Calculated properties

Calculations on a two-dimensional crystal of MoTe2 (bilayer, 0° twist, Te at the hollow site) with rev-vdW-DF2 yield a calculated Eg (direct) of 1.060 eV.
With r²SCAN+D3(BJ), we obtain for a sheet of TaS2 (two layers, parallel, S over a deeper S) a near-Fermi-level density of states (DOS, window half-width ≈ 0.2 eV) of 0.516 states/eV per atom and an interlayer binding energy Eb of the two sheets of 0.436 J m-2.
Calculations on Mo2TeSSe2 (R3m) (2 + 2 superlattice) with PBE+D3(BJ) yield a formation energy of -0.62 eV per atom.
Calculations on a two-dimensional crystal of GaInS2 (bilayer, 180° twist, S above a hollow site) with rev-vdW-DF2 yield an interlayer binding energy Eb of the two sheets of 0.255 J m-2.
With r2SCAN meta-GGA, we obtain for antifluorite Na2Se a formation energy of -1.27 eV per atom. Experimentally, it has a formation enthalpy of -341.4 kJ/mol (298 K).
Calculations on a two-dimensional crystal of In2SeS with HSE06 hybrid DFT yield a calculated E_gap of 2.63 eV.
With DFT (PBEsol), we obtain for Ni2SnBi (P-6m2) (1 + 1 superlattice) a near-Fermi-level density of states (DOS, window half-width ≈ 0.4 eV) of 0.525 states/eV per atom, a G_VRH of 51.24 GPa, a Young's modulus (Voigt–Reuss–Hill average) of 134.1 GPa, a maximum zone-centre vibrational frequency of the computational cell of 250.3 cm-1, a Hill-averaged Poisson ratio of 0.308 and an aggregate compressional wave velocity VP of 4.211 km/s.
Calculations on Al4NiRhRuCu (Pm, No. 6) (superlattice with a 2 + 2 repeat) with r2SCAN meta-GGA yield a formation energy of -0.74 eV per atom.
Calculations on Rh2YLaAs2 (Imm2, No. 44) (superlattice with a 1 + 1 repeat) with r2SCAN meta-GGA yield a volumetric mass density of 7.697 g/cm^3, a mean distance to the closest neighbouring atom of 2.652 Å, a cell length a of 4.084 Å, a b lattice parameter of 4.097 Å, a unit cell dimension c of 15.05 Å and a La–neighbour distance averaged over the 12 closest atoms of 3.195 Å.
With DFT (PBEsol), we obtain for ZnMgCd2S2Se2 (P3m1, No. 156) (superlattice with a 1 + 1 repeat) a volumetric mass density of 4.549 g/cm^3, a mean distance to the closest neighbouring atom of 2.450 Å, a cell length a of 4.105 Å, a unit cell dimension c of 13.42 Å, a Zn–neighbour distance averaged over the 4 closest atoms of 2.447 Å and a Mg–neighbour distance averaged over the 4 closest atoms of 2.513 Å.
Calculations on ZnPdHf2 (P4/mmm, No. 123) with r2SCAN meta-GGA (remark: doubtful: it includes the strain energy of another functional's geometry) yield a formation energy of -0.41 eV per atom.
With DFT (PBEsol), we obtain for Tl4EuSr (P-6m2, No. 187) (superlattice with a 1 + 1 repeat) (remark: doubtful) a near-Fermi-level density of states (DOS, window half-width ≈ 0.4 eV) of 0.857 states/eV per atom and a spin polarization ratio near the Fermi energy of 62.76 %.
Calculations on VGeO4 (Cmmm, No. 65) (superlattice with a 1 + 1 repeat) with SevenNet-0 (machine-learned potential) yield a Debye temperature from elastic constants of 602.5 K.
Calculations on TaNbN2 (P321) with DFT (PBEsol) yield a cell length a of 5.181 Å, a unit cell dimension c of 5.786 Å, a volumetric mass density of 11.18 g/cm^3, a mean distance to the closest neighbouring atom of 2.073 Å and a N–neighbour distance averaged over the 5 closest atoms of 2.130 Å.
Calculations on a two-dimensional crystal of CrSe2 (bilayer, one layer rotated by 180°, Se directly above Cr) with rVV10 yield a near-Fermi-level density of states (DOS, window half-width ≈ 0.2 eV) of 0.755 states/eV per atom, a spin polarization ratio near the Fermi energy of 79.10 %, a maximum site-projected spin moment of 2.368 μ_B and an interlayer binding energy Eb of the two sheets of 0.473 J m-2.
With r2SCAN meta-GGA, we obtain for HfGe (P63/mmc, No. 194) a formation energy of -0.59 eV per atom.
With PET-OMat-S+D3(BJ) (machine-learned potential), we obtain for a two-dimensional crystal of WSTe a formation energy of -0.34 eV per atom.
Calculations on a two-dimensional crystal of Sc2SeTe2 with r²SCAN+rVV10 (remark: doubtful) yield an electron affinity χ of 4.77 eV.
With r²SCAN+rVV10, we obtain for a two-dimensional crystal of FeBr2 a formation energy of -0.82 eV per atom.
With PBE0@PBE, we obtain for a two-dimensional crystal of SnSSe (bilayer, one layer rotated by 180°, Se directly above S) (remark: doubtful) an electron affinity χ of 5.19 eV.
With r²SCAN+D3(BJ), we obtain for a two-dimensional crystal of MgI2 (parallel bilayer, I-on-Mg stacking) a calculated E_gap of 4.08 eV.
With DFT-LDA, we obtain for Sn2Ge2SeSTe2 (P4mm) (2 + 2 superlattice) (remark: doubtful: it includes the strain energy of another functional's geometry) a formation energy of -0.24 eV per atom.
With HSE06@PBE, we obtain for a sheet of InS (two layers, parallel, S over In) a calculated Eg (direct) of 2.169 eV.
With DFT-LDA, we obtain for Zn2GeSe2S2 (Fmm2, No. 42) (superlattice with a 3 + 3 repeat) a volumetric mass density of 4.747 g/cm^3, a mean distance to the closest neighbouring atom of 2.302 Å, a cell length a of 7.619 Å, a b lattice parameter of 7.692 Å, a unit cell dimension c of 30.48 Å and a S–neighbour distance averaged over the 3 closest atoms of 2.277 Å.
Calculations on a two-dimensional crystal of SbGaSe2S (bilayer, one layer rotated by 180°, Se directly above S) with PBE+D3(BJ) yield a cell length a of 3.819 Å, a mean distance to the closest neighbouring atom of 2.625 Å, a separation of the outermost nuclei along the surface normal of 16.20 Å and a distance between the centres of the two layers of 9.864 Å.
Calculations on InNaI4 (P3m1, No. 156) with PBE+D3(BJ) yield an average volume per atom of 34.7 Å³ per atom. As measured, InNaI4 (P21/c) has a volume of 42.34 Å³/atom (diffraction).
With DFT (PBEsol), we obtain for MnPtTeSe (Pma2) (2 + 2 superlattice) a volumetric mass density of 9.897 g/cm^3, a mean distance to the closest neighbouring atom of 2.614 Å, a cell length a of 5.526 Å, a b lattice parameter of 7.117 Å, a unit cell dimension c of 7.791 Å and a Te–neighbour distance averaged over the 6 closest atoms of 2.751 Å.
With DFT (PBEsol), we obtain for GaAlAsP (P-4m2) (4 + 4 superlattice) an average volume per atom of 21.5 Å³ per atom.
Calculations on IrNi (Pmmn, No. 59) (superlattice with a 2 + 2 repeat) with PET-OMat-S (machine-learned potential) yield an average volume per atom of 12.8 Å³ per atom.
Calculations on H2Cd2O2BrCl (P3m1, No. 156) (superlattice with a 3 + 3 repeat) with DFT (PBE) yield a me* of 0.29 mₑ.
With DFT (PBE), we obtain for Al2SbAs (Pmm2, No. 25) (superlattice with a 3 + 3 repeat) a directional harmonic mean hole mass ⟨1/mh*⟩⁻¹ of 0.290 mₑ, a G_VRH of 33.45 GPa, a Young's modulus (Voigt–Reuss–Hill average) of 83.88 GPa, a Hill-averaged Poisson ratio of 0.254, a Vickers hardness HV from an empirical formula of 5.051 GPa and an aggregate compressional wave velocity VP of 5.104 km/s.
Calculations on AgCuLi2F4 (P-6m2, No. 187) (superlattice with a 1 + 1 repeat) with DFT (PBEsol) yield an average volume per atom of 10.0 Å³ per atom.